Computed values

formula & space group & case & theory & result & experiment \\
\hline
orthorhombic PdV & Pmma & - & MEAM (force field) & minimum optical phonon frequency ω_min at the Γ point (imaginary modes negative) 114.4 cm⁻¹ & - \\
triclinic BiClI5In2K & P1 & - & DFT (PBEsol) & minimum optical phonon frequency ω_min at the Γ point (imaginary modes negative) 26.41 cm⁻¹; average ε∞ 5.179; orientationally averaged refractive index in the long-wavelength limit 2.276 & - \\
4H-SnS2 & P63mc & at 6 GPa & rev-vdW-DF2 & minimum optical phonon frequency ω_min at the Γ point (imaginary modes negative) 49.45 cm⁻¹; orientation-averaged phonon thermal conductivity at 300 K 11.88 W/(m·K); in-plane (⊥ c) lattice thermal conductivity at 300 K 15.08 W/(m·K); phonon thermal conductivity along the c-axis at 300 K 5.502 W/(m·K); average κL at 300 K (isotopically pure) 12.36 W/(m·K) & SnS2 (P-3m1): thermal conductivity 3.45 W/(m K) (nanostructure, 16 nm, in the basal plane, 295 K, microfabricated thermoelectric measurement platform) \\
rhombohedral CaN2Ta & R-3m & - & DFT (PBEsol) & minimum optical phonon frequency ω_min at the Γ point (imaginary modes negative) 166.0 cm⁻¹; ab-plane electron-phonon resistivity at 300 K 35.38 micro-ohm cm; 300 K lattice-scattering resistivity along c 63.11 micro-ohm cm; λe-ph 0.907; electronic MFP λe (T = 300 K) 2.868 nm & - \\